## rhombohedral BiTlTe2 (space group R-3m)
HSEsol results
atomic volume: 33.9 Å³/atom

## hexagonal CaNaSb (space group P-62m)
vdW-DF3-opt2 results
atomic volume: 28.2 Å³/atom

## monoclinic WMn2F7 (space group C2)
r²SCAN+U results
atomic volume: 13.9 Å³/atom

## hexagonal VNbLiO3 (space group P6_3mc)
DFT-r2SCAN results
atomic volume: 9.8 Å³/atom

## tetragonal RbBF4 (space group P4/n)
DFT-r2SCAN results
atomic volume: 14.4 Å³/atom
expt.: RbBF4 (Pnma): volume = 15.61 Å³/atom (diffraction)

## triclinic AgNa2I4 (space group P-1)
DFT-r2SCAN results
atomic volume: 34.6 Å³/atom

## hexagonal V5CP3 (space group P6_3/mcm)
DFT-PBE results
atomic volume: 11.6 Å³/atom

## tetragonal Cd2KBS4 (space group I-42m)
r²SCAN+rVV10 results
atomic volume: 21.0 Å³/atom

## cubic W2Ta (space group Fd-3m)
DFT-PBE results
atomic volume: 17.5 Å³/atom

## orthorhombic Al2MgLa2 (space group Cmmm)
DFT-r2SCAN results
atomic volume: 27.8 Å³/atom

## monoclinic CrK2Te2 (space group C2/m)
DFT-r2SCAN results
atomic volume: 36.5 Å³/atom

## ThMnCo4 (space group P63/mmc)
DFT-r2SCAN results
atomic volume: 14.7 Å³/atom

## orthorhombic Be2MgO3 (space group Cmc2_1)
r²SCAN0 results
atomic volume: 8.0 Å³/atom

## cubic HgPd6Gd (space group Fm-3m)
DFT-r2SCAN results
atomic volume: 16.7 Å³/atom

## monoclinic UPaO4Cl2 (space group P2_1/m)
r²SCAN+rVV10 results
atomic volume: 19.3 Å³/atom

## monoclinic Bi (space group C2/m)
r²SCAN+rVV10 results
atomic volume: 33.1 Å³/atom
expt.: Bi (R-3m): volume = 35.07 Å³/atom (78 K, diffraction)

## Pd3Sb (space group I4/mmm)
DFT-r2SCAN results
atomic volume: 16.3 Å³/atom

## tetragonal In2Tl4Rh3 (space group I4/mcm)
DFT-r2SCAN results
atomic volume: 21.4 Å³/atom

## hexagonal MoVRbCl6 (space group P-6c2)
r²SCAN+U+rVV10 results
atomic volume: 28.7 Å³/atom

## TbTe (space group Fm-3m)
r²SCAN+rVV10 results
atomic volume: 29.0 Å³/atom
expt.: volume = 28.40 Å³/atom (diffraction)

## hexagonal VBe3N3 (space group P-6m2)
DFT-PBE results
atomic volume: 7.3 Å³/atom

## monoclinic TiCdGeO5 (space group C2/c)
DFT-r2SCAN results
atomic volume: 11.9 Å³/atom

## trigonal SnPd2Li2 (space group P-3m1)
DFT-r2SCAN results
atomic volume: 18.3 Å³/atom

## K2TaNbSe6 (space group Cm)
DFT-r2SCAN results
atomic volume: 28.4 Å³/atom